Calculated properties

- Ge2 Pb3 Sn1 in #119, under biaxial strain of -1.5% in the (001) plane: DFT-r2SCAN volume 33.6 Å³/atom
- Fe1 Ru1 Sn1 Zr1 in #129: SevenNet-l3i5 (machine-learned potential) volume 16.5 Å³/atom
- C22H18N2O2S4 in #14: PET-OMAD-S+D3(BJ) (machine-learned potential) (remark: doubtful: it relaxed to a cell whose proportions differ from the given one's by over 8%) volume 10.4 Å³/atom; vs measured: volume 11.51 Å³/atom (298 K, diffraction)
- AgSbH6 in P4/mmm, P4/mmm order with 67% unlike pairs: DFT-r2SCAN volume 12.9 Å³/atom
- Cr2 S4 Zr1 in #12, (100)-layered antiferromagnetic order: DFT-PBEsol volume 17.2 Å³/atom
- Ge4 Nd1 Rh6 in #187: SG4 volume 15.3 Å³/atom
- Au2 Hg2 La1 in #139: GAM volume 27.3 Å³/atom
- Ba2 Ir1 O4 in #139, under biaxial strain of -2% in the (001) plane: DFT-r2SCAN volume 15.0 Å³/atom
- Pt1 Se3 Sn1 Te3 Zr1 in #8, under biaxial strain of +2.4% in the (100) plane: rVV10 volume 28.1 Å³/atom
- Al1 Co3 Ti2 in #123: TM volume 12.5 Å³/atom
- C6H18AlCl3N2 in #62, uniaxial [100] strain of -1%: r2SCAN+D3(BJ) volume 9.8 Å³/atom; vs measured: unstrained C6H18AlCl3N2 (Pnma): volume 10.38 Å³/atom (203 K, diffraction)
- Hg4 Mn1 Se4 Te1 in #82: DFT-PBEsol volume 28.8 Å³/atom
- Ga2 Y1 in #63: MACE-MPA-0 (machine-learned potential) (remark: doubtful: it relaxed to a cell whose proportions differ from the given one's by over 8%) volume 21.5 Å³/atom; vs measured: Ga2 Y1 (P6/mmm): volume 21.10 Å³/atom (diffraction)
- Be4 Cs1 P3 in #123: DFT-PBEsol volume 16.6 Å³/atom
- Co3 Pt1 in #44: DFT-r2SCAN volume 12.1 Å³/atom
- scheelite-type YVO4: DFT-PBEsol volume 11.6 Å³/atom; vs measured: YVO4 (I41/amd): volume 13.28 Å³/atom (diffraction)
- C6H5NO3 in #11, at 4 GPa: PET-OMAD-S+D3(BJ) (machine-learned potential) volume 8.0 Å³/atom; vs measured: C6H5NO3 (P21/m) at ambient pressure: volume 9.91 Å³/atom (125 K, diffraction)
- WMo3S6Se2 in Imm2, at 0.5 GPa: r2SCAN+D3(BJ) volume 18.4 Å³/atom
- Mg2 P2 Pd5 in #123: DFT-r2SCAN volume 15.3 Å³/atom
- Ba1 Li1 S1 Se2 Y1 in #63: DFT-PBEsol volume 24.5 Å³/atom
- Ba3ZnAs2O in P4/mmm, at 0.5 GPa: DFT (LDA) volume 30.8 Å³/atom
- Zr3Au2In in P4/mmm, -1% uniaxial strain along [001]: PET-MAD-S 1.6 (machine-learned potential) volume 20.3 Å³/atom
- Sn1 Zr2 in #129: TM volume 22.6 Å³/atom
- chalcopyrite ZnGeP2 in I-42d, +3% uniaxial strain along [110]: DFT-HSE06 volume 20.4 Å³/atom; vs measured: unstrained ZnGeP2 (I-42d): volume 20.05 Å³/atom (diffraction)
- Au1 Cu1 Pd2 Sn4 in #162: r2SCAN+SOC volume 20.3 Å³/atom
- Ga3Al2P4Sb in Imm2: PET-OMAD-S (machine-learned potential) volume 21.7 Å³/atom
- C10H10Br6IN2P in #12, at 1 GPa: r2SCAN+D4 volume 15.0 Å³/atom
- Sc3Co2Al4 in P-6, spins alternating (0001) planes: DFT-r2SCAN volume 16.5 Å³/atom
- Ag4 Co1 Ni3 in #6: PET-OMat-S (machine-learned potential) volume 14.4 Å³/atom
- Cd1 Ge1 S2 in #123: PET-OMat-S (machine-learned potential) volume 20.5 Å³/atom
- Nb2 O6 Sr1 in #51: DFT-PBEsol volume 13.4 Å³/atom; vs measured: Nb2 O6 Sr1 (P21/c): volume 13.18 Å³/atom (diffraction)
- ZnTlN3O6 in R3: DFT-r2SCAN volume 12.4 Å³/atom